First-principles data

compound & symmetry & case & expt. & method & remark & result \\
\hline
tetragonal Sr$_{2}$MgWO$_{6}$ & I4/m, tetragonal & - & - & r²SCAN & - & crystal density 6.44 g/cm3; decomposition energy ΔE$_{d}$ (compound minus competing phases) -55 meV atom⁻¹; E$_{coh}$ per atom 6.05 eV atom⁻¹ \\
BiAuO2 & P21/m & - & - & HSE & - & theoretical minimum direct energy gap 2.45 eV; theoretical electronic band gap E$_{g}$ with SOC included 1.59 eV \\
M-YTaO4 & C2/c & interstitial S & - & r2SCAN, against HSE06's band edges & - & donor CTL below the CB minimum 3.12 eV; acceptor level above the VBM 3.75 eV; deepest defect level measured from the nearest band edge 2.60 eV \\
tetragonal Ba$_{5}$Sb$_{2}$O$_{2}$ & P4/mmm, tetragonal & - & - & HSE & - & net spin moment 0.00 μB/atom \\
trigonal Ca$_{3}$Mg$_{2}$Cu$_{2}$P$_{4}$ & P$\bar{3}$m1, trigonal & Zn$_{\mathrm{i}}$ defect & - & r2SCAN, against HSE06's band edges & - & donor CTL below the CB minimum 0.73 eV; deepest defect level measured from the nearest band edge 0.23 eV \\
KSbO3-type La$_{3}$Ir$_{3}$O$_{11}$ & - & V$_{\mathrm{O}}^{×}$ defect & - & r²SCAN & - & total magnetic moment change ΔM upon vacancy formation 0.77 μ_B \\
triclinic ordered Ga$_{1.75}$Al$_{0.25}$O$_{3}$ & P$\bar{1}$, triclinic & Li$_{\mathrm{i}}$ defect & - & the study of a defect (r2SCAN, against HSE06's band edges) & - & defect formation energy E$_{f}$ (E$_{F}$ at midgap, most favorable chemical potentials) 0.77 eV; formation energy of the interstitial with the Fermi level at midgap, referenced to the pure element -1.57 eV \\
monoclinic La$_{16}$FeO$_{16}$Se$_{3}$S$_{8}$ & Cm, monoclinic & - & - & r2SCANh & - & formation energy -3.13 eV atom⁻¹ \\
LiNbO3-type ZnTiO$_{3}$ & - & - & - & HSE & - & minimum vertical separation between the two lowest conduction bands near the CBM (HSE06, up to 5 eV) 0.00 eV \\
spinel ZnIn2O4 & Fd-3m & (100) surface & - & band alignment (HSE06, as a correction to r2SCAN) & - & barrier height for electron injection from GaN (HSE06) -0.82 eV; HSE06 hole injection barrier from GaN 0.57 eV; lower of the electron and hole barriers from GaN (HSE06, most stable facet) -0.82 eV \\
tetragonal Ag$_{2}$TeF$_{6}$ & P4$_{2}$/mnm, tetragonal & - & - & r2SCAN+rVV10 & - & net spin moment 0.00 μB/atom \\
orthorhombic Sc$_{12}$Cu$_{5}$In & Immm, orthorhombic & - & - & r²SCAN & - & modulus of elasticity in shear 37 GPa; elastic modulus 96 GPa \\
Mg2GeSe4 & Pnma & - & band gap 2.02 eV (orthorhombic, single crystal) & HSE & - & theoretical minimum direct energy gap 2.52 eV; theoretical electronic band gap E$_{g}$ with SOC included 2.27 eV \\
cubic Sc$_{4}$MgRh & F$\bar{4}$3m, cubic & - & - & r²SCAN & the magnetic order is undecided & site magnetic moment (max.) 0.11 μ_B; magnetization 0.07 T; absolute spin polarisation at the Fermi level 22 %; energy by which FM order is favored over the best competing order 2 meV per magnetic atom \\
MgHgS2 & I-42d & - & - & HSE & - & formation energy -0.91 eV atom⁻¹ \\
monoclinic C$_{3}$AsN$_{3}$F$_{8}$ & C2/c, monoclinic & (201) face & - & r2SCAN+rVV10 & - & surface energy per unit area 0.14 J m-2 \\
rhombohedral HfTaC$_{2}$ & R$\bar{3}$m, rhombohedral & H$_{\mathrm{i}}$ defect & - & r²SCAN & - & binding energy of an extra hydrogen atom to the host lattice -1.65 eV; volume change on inserting one H atom 2.7 Å³; change in total magnetic moment of the cell on adding one H atom 0.00 μ_B \\
Nb2Te3 & C2/m & interstitial Ne & - & r2SCAN+rVV10 & - & volume change on inserting one Ne atom 91.0 Å³; change in total magnetic moment of the cell on adding one Ne atom 0.00 μ_B \\
two-layer pseudowollastonite (CaSiO$_{3}$) & - & - & - & HSE & - & theoretical minimum direct energy gap 6.58 eV \\
cubic Na$_{3}$SbSe$_{3}$ & P2$_{1}$3, cubic & (100) face & - & band alignment in G0W0 (on r2SCAN's bands) & about 0.6 eV less on a face of like energy & G0W0 driving force for photocatalytic hydrogen evolution at pH 7 1.49 eV \\
monoclinic IrSb$_{2}$ & P2$_{1}$/c, monoclinic & - & band gap 0.98 eV (polycrystal, from high-temperature transport measurements) & HSE & - & theoretical minimum direct energy gap 1.06 eV; theoretical electronic band gap E$_{g}$ with SOC included 0.82 eV \\
orthorhombic KNbO$_{3}$ & - & (031) face & - & r²SCAN & - & surface energy per unit area 0.96 J m-2 \\
orthorhombic MgCuZn & Imma, orthorhombic & - & - & RPBE & - & RPBE-calculated hydrogen adsorption energy ΔE_H* -0.078 eV; energy of adsorption of CO (GGA-RPBE) -0.70 eV; RPBE adsorption energy of H relative to that of CO 0.62 eV \\
NaInGe$_{2}$O$_{6}$ pyroxene & - & - & - & r²SCAN & - & crystal density 5.01 g/cm3; decomposition energy ΔE$_{d}$ (compound minus competing phases) -18 meV atom⁻¹; E$_{coh}$ per atom 4.74 eV atom⁻¹ \\
triclinic Cs$_{8}$MnAu$_{8}$I$_{15}$Br$_{8}$ & P1, triclinic & - & - & r2SCAN+rVV10 & the magnetic order is undecided & site magnetic moment (max.) 4.34 μ_B; magnetization 0.04 T; absolute spin polarisation at the Fermi level 3 %; energy by which FM order is favored over the best competing order 0.0 meV per magnetic atom \\
monoclinic PaOsAl$_{2}$ & P2$_{1}$/m, monoclinic & V$_{\mathrm{Al}}^{×}$ defect & - & r²SCAN & - & total magnetic moment change ΔM upon vacancy formation 0.00 μ_B \\
orthorhombic MgGa$_{2}$GeN$_{4}$ & Pmn2$_{1}$, orthorhombic & - & - & HSE & - & theoretical minimum direct energy gap 3.64 eV; theoretical electronic band gap E$_{g}$ with SOC included 3.64 eV; crystal density 5.27 g/cm3; decomposition energy ΔE$_{d}$ (compound minus competing phases) 3 meV atom⁻¹ \\
monoclinic Ba$_{3}$Pt$_{2}$Zn$_{2}$As$_{4}$ & C2/m, monoclinic & - & - & r²SCAN & - & bulk modulus 50 GPa \\
monoclinic BiIn(BO$_{3}$)$_{2}$ & C2, monoclinic & - & - & G0W0 with the Bethe-Salpeter equation (from r2SCAN) & estimated for the indirect exciton, with the direct one at 5.43 eV & theoretical optical gap E$_{opt}$ from G_0W_0 plus the Bethe-Salpeter equation 5.05 eV \\
Sc4GeN3 & P63/mmc & - & - & r²SCAN & - & formation energy -1.83 eV atom⁻¹ \\
MnCd12As23 & P1 & - & - & r2SCAN+rVV10 & - & net spin moment 0.00 μB/atom \\
trigonal Ce$_{2}$CuGa$_{3}$ & P3m1, trigonal & - & - & r²SCAN & - & crystal density 6.99 g/cm3; decomposition energy ΔE$_{d}$ (compound minus competing phases) 11 meV atom⁻¹; E$_{coh}$ per atom 3.98 eV atom⁻¹; D(E$_{F}$) 0.33 per eV per atom \\